ZnCl2 (I-42d): theory against experiment

Density
- calculated, r2SCAN+rVV10: 3.14 g/cm³
- calculated, r²SCAN: 2.92 g/cm³
- calculated, r2SCAN+D4: 3.06 g/cm³
- calculated, PBE+D3(BJ): 3.08 g/cm³
- calculated, rev-vdW-DF2: 3.07 g/cm³
- calculated, HSE06+D3: 3.12 g/cm³
- calculated, GGA-PBE: 2.633 g/cm³
- calculated, HSE06: 2.61 g/cm³
- calculated, GGA-PBEsol: 2.909 g/cm³
- measured: 2.91 g/cm³ (α)
- measured: 2.93 g/cm³ (α)

Lattice constant a
- calculated, r²SCAN: 5.445 Å
- calculated, PBE+D3(BJ): 5.33 Å
- calculated, GGA-PBE: 5.768 Å
- calculated, GGA-PBEsol: 5.485 Å
- measured: 5.4 Å (α)
- measured: 5.398 Å (α)

Lattice constant c
- calculated, r²SCAN: 10.23 Å
- calculated, GGA-PBE: 10.07 Å
- calculated, GGA-PBEsol: 10.01 Å
- calculated, PBE+D3(BJ): 10.34 Å
- measured: 10.33 Å (powder, X-ray diffraction)
- measured: 10.35 Å (X-ray diffraction)

Formation energy
- calculated, PET-OMat-S (machine-learned potential): -1.341 eV/atom
- calculated, rev-vdW-DF2: -1.28 eV/atom
- calculated, r2SCAN+rVV10: -1.421 eV/atom
- calculated, HSE06: -1.32 eV/atom
- calculated, r²SCAN: -1.382 eV/atom
- calculated, HSE06+D3: -1.35 eV/atom
- calculated, r2SCAN+D4: -1.416 eV/atom
- calculated, GGA-PBEsol: -1.167 eV/atom
- measured: -415.3 kJ/mol, or -1.435 eV/atom (formation enthalpy, α, 298 K)